Task: estimate the DFT (r2SCAN) result for Ni (nickel) (Fm-3m, no. 225).
Answer: total magnetic moment per atom 0.75 Bohr magnetons per atom
In experiments on Ni (Fm-3m), the saturation moment per atom is 0.606 μB (fcc, 0 K).

Q: What does DFT (PBEsol) give for Fe2Co3Ag3 (P4mm, no. 99) (+1.5% axial strain in the [001] direction)?
A: The total magnetic moment per atom is 1.28 Bohr magnetons per atom.

Q: What does PBE+U give for Co2GaO4 (I41/amd)?
A: The total magnetic moment per atom is 0.00 Bohr magnetons per atom.

Q: What does PBE+U give for Bi2FeAlO6 (C2/m, no. 12) (at a pressure of 2 GPa) (remark: doubtful: the result may owe much to the strain of another method's geometry)?
A: The total magnetic moment per atom is 0.50 Bohr magnetons per atom.

Q: What does DFT (PBE) give for MnCoSb2As2 (Pm, no. 6) (at a pressure of 16 GPa)?
A: The total magnetic moment per atom is 0.13 Bohr magnetons per atom.

Task: estimate the DFT (PBEsol) result for Fe3Co3Ni4 (P4mm) (+2% uniaxial strain along [001]) (remark: doubtful).
Answer: total magnetic moment per atom 1.01 Bohr magnetons per atom
Measurements on unstrained Fe3Co3Ni4 (alloy, Fm-3m) find a saturation moment per atom of 1.459 μB (saturation magnetisation from 60-300 K extrapolated to 0 K).

Task: estimate the DFT (PBE) result for Fe (iron) (I4/mmm, no. 139) (shear strain of +3.38% between the [110] and [001] directions).
Answer: total magnetic moment per atom 0.00 Bohr magnetons per atom
As measured, Fe (bct, I4/mmm) has a saturation moment per atom of 2.2 μB (40 K, 0.8 nm film on MgO(001), Au capped, polarised neutron reflection).

Q: What does DFT (PBEsol) give for beta-copper pyroarsenate (remark: not the ground state)?
A: The total magnetic moment per atom is 0.16 Bohr magnetons per atom.

Q: What does DFT (PBEsol) give for Fe2CoPdB2 (Cm, no. 8)?
A: The total magnetic moment per atom is 0.89 Bohr magnetons per atom.

Task: estimate the DFT-LDA result for MnFe2Ni3 (P4/mmm, no. 123) (-0.5% biaxial strain parallel to (001)).
Answer: total magnetic moment per atom 0.97 Bohr magnetons per atom

Task: estimate the DFT (r2SCAN) result for CsCoAsO4 (Pna21, no. 33).
Answer: total magnetic moment per atom 0.00 Bohr magnetons per atom

Task: estimate the DFT (PBE) result for FeCo2Pd (P4mm).
Answer: total magnetic moment per atom 1.63 Bohr magnetons per atom